Calculated properties

We ran r²SCAN on calcium sulfite (P21/c) (remark: without LO-TO splitting) and found that its highest zone-center phonon is 1011 cm-1.

We ran r2SCAN with spin–orbit coupling on conduction-band electrons in NH4In(HPO3)2 (P63mc) and found that its Seebeck coefficient at 900 K (doping 1e+18 per cm³) is -624 μV/K, its Seebeck coefficient at 900 K (doping 1e+19 per cm³) is -426 μV/K, its Seebeck coefficient at 900 K (doping 1e+20 per cm³) is -235 μV/K and its Seebeck coefficient at 900 K (doping 1e+21 per cm³) is -73 μV/K.

We ran r2SCAN with spin–orbit coupling on hexagonal lithium phosphide (P63/mmc) (remark: The undoped crystal's own electrons and holes change the coefficient by 10 μV/K or more up to 10¹⁸ per cm³ at 900 K, and the second set's often at heavier doping and lower temperature too. Those values hang on the gap, and on giving electrons and holes the same relaxation time. r2SCAN usually makes a gap too narrow. HSE06 gives these bands a gap of 1.28 eV) and found that its undoped Seebeck coefficient (600 K) is -508 μV/K and its undoped Seebeck coefficient (900 K) is -330 μV/K.

When conduction-band electrons in Y6UO12 (R-3) is calculated with r2SCAN with spin–orbit coupling (remark: The electrons are so heavy that they may hop rather than move in bands, which the calculation assumes), the Seebeck coefficient at 900 K (doping 1e+18 per cm³) is -763 μV/K, the Seebeck coefficient at 900 K (doping 1e+19 per cm³) is -566 μV/K, the Seebeck coefficient at 900 K (doping 1e+20 per cm³) is -367 μV/K and the Seebeck coefficient at 900 K (doping 1e+21 per cm³) is -157 μV/K.

When δ-gadolinium pyrosilicate (Pnma) is calculated with r²SCAN, the percent change of axes for 1 percent of volume (a) is 0.43, the percent change of axes for 1 percent of volume (b) is 0.18 and the percent change of axes for 1 percent of volume (c) is 0.39.

When Mg3HgO4 (Pmn21) is calculated with r²SCAN (remark: without LO-TO splitting), the highest zone-center phonon is 578 cm-1.

We ran r2SCAN with spin–orbit coupling on holes in orthorhombic-I zirconia and found that its Seebeck coefficient at 600 K (doping 1e+18 per cm³) is 802 μV/K, its Seebeck coefficient at 600 K (doping 1e+19 per cm³) is 603 μV/K, its Seebeck coefficient at 600 K (doping 1e+20 per cm³) is 406 μV/K and its Seebeck coefficient at 600 K (doping 1e+21 per cm³) is 216 μV/K.

When Ba2Cu3P4 (Ibam) is calculated with HSE06 with spin–orbit coupling, the undoped carriers of each sign (300 K) is 1.4e+21 per cm³, the undoped carriers of each sign (600 K) is 1.4e+21 per cm³ and the undoped carriers of each sign (900 K) is 1.5e+21 per cm³.

When lithium fluorosulfonate (C2/m) is calculated with HSE, the electronic permittivity is 2.09, the refractive index is 1.44, the birefringence is 0.038, the reflectance below the gap is 0.033 and the electronic polarisability is 4.64 Å³ per formula unit.

When Co2PdTe4 (Fd-3m) is calculated with r²SCAN, the highest phonon energy is 31 meV.

We ran r2SCAN+rVV10 on h-BN (P63/mmc) (remark: without LO-TO splitting) and found that its highest zone-center phonon is 1376 cm-1. As measured, it has a highest zone-centre phonon of 1366 cm⁻¹ (hexagonal, AA' stacking, Raman spectroscopy).

When ErMoO4Cl (C2/m) is calculated with r²SCAN (remark: without LO-TO splitting), the highest zone-center phonon is 972 cm-1.